Simulation summary

## polar orthorhombic HfO2 (space group Pca21)
DD-r²SCANH results
computed maximum gap around the Fermi energy: 6.796 eV
computed HOMO-LUMO gap: 6.796 eV
measured: HfO2 (phase not stated): band gap 5.8 eV (approximate value)

## MgAg2TiSe4 (space group I-4), neutral Ag on the Ti site (AgTi), 32-atom cell
DFT (LDA) results
computed maximum gap around the Fermi energy: 0.636 eV
computed HOMO-LUMO gap: 0.000 eV

## Cs4Au2AsBi (space group Amm2)
LC-ωPBE results
computed maximum gap around the Fermi energy: 5.992 eV
computed HOMO-LUMO gap: 5.992 eV

## CuI2O6 (space group P21/m), neutral Cu self-interstitial (Cu_i), 36-atom cell
HSE06+D3(BJ) results
remark: doubtful: the run may have ended in a false, metastable or unconverged electronic or spin state
computed maximum gap around the Fermi energy: 1.440 eV
computed HOMO-LUMO gap: 0.057 eV
largest atomic spin magnetic moment: 0.702 μB

## ilmenite ZnSnO3, Pt replacing Zn (PtZn), 1 in 8
DFT-r2SCAN results
remark: doubtful
computed maximum gap around the Fermi energy: 0.685 eV
measured: undoped ZnSnO3 (R-3): optical gap 3.7 eV (at an unstated temperature, by optical absorption)

## Cu2As2ClF9 (space group P1), far pair
DFT (LDA) results
remark: not the ground state
computed maximum gap around the Fermi energy: 3.082 eV
computed HOMO-LUMO gap: 0.000 eV

## Cd4ZnSeTe4 (space group Cm), neutral Te vacancy (VTe) (site 4 of 4), 30-atom cell
M06-2X results
computed maximum gap around the Fermi energy: 3.699 eV
computed HOMO-LUMO gap: 3.699 eV

## MgPbSSe (space group P-6m2), under +1.6% of biaxial strain in the (0001) plane (on the ordered crystal's own axes)
AM05 results
computed maximum gap around the Fermi energy: 0.759 eV
computed HOMO-LUMO gap: 0.759 eV

## 1T-TiS2 (space group P-3m1), Fe substituting for Ti, 1 in 9
DFT-HSE06 results
remark: doubtful: the moment doesn't fit the electron count, so bands are partly filled on this k-mesh
computed maximum gap around the Fermi energy: 0.591 eV
computed HOMO-LUMO gap: 0.000 eV
net spin magnetic moment per cell: 0.999 μB
largest atomic spin magnetic moment: 1.405 μB
measured: undoped TiS2 (1T, P-3m1): band gap 0.17 eV

## La2Se3 (space group P21/m), As substituting for Se (4-fold site), 1 in 24
DFT-HSE06 results
computed maximum gap around the Fermi energy: 0.981 eV
computed HOMO-LUMO gap: 0.981 eV
net spin magnetic moment per cell: 1 μB
largest atomic spin magnetic moment: 0.442 μB
measured: undoped La2Se3 (I-43d): band gap 2.3 eV

## CuGaCl2I2 (space group P1)
r²SCAN+D4 results
computed maximum gap around the Fermi energy: 2.399 eV
computed HOMO-LUMO gap: 2.399 eV

## CaH2CdO2Cl2 (space group P3m1), neutral Cd on the Ca site (CdCa), 32-atom cell
MGGAC results
computed maximum gap around the Fermi energy: 4.107 eV
computed HOMO-LUMO gap: 4.107 eV

## TeSe2, Bi replacing Te (BiTe) in a sheet, 1 in 12
DFT-HSE06 results
remark: doubtful: the cells may differ in a second way, such as a distortion that only some of them made, so their differences needn't come from the stated change
computed maximum gap around the Fermi energy: 1.566 eV
computed HOMO-LUMO gap: 1.566 eV

## β-BiTaO4
N12-SX results
computed maximum gap around the Fermi energy: 4.454 eV
computed HOMO-LUMO gap: 4.454 eV
measured: band gap 3.06 eV (powder, UV-vis diffuse reflectance)

## Cs2GeSe4 (space group P-1)
DD-RSH-CAM results
computed maximum gap around the Fermi energy: 3.541 eV
computed HOMO-LUMO gap: 3.541 eV

## InGa3P2As2 (space group Amm2), Se replacing As (SeAs), 1 in 8
DFT-HSE06 results
computed maximum gap around the Fermi energy: 1.127 eV
computed HOMO-LUMO gap: 0.000 eV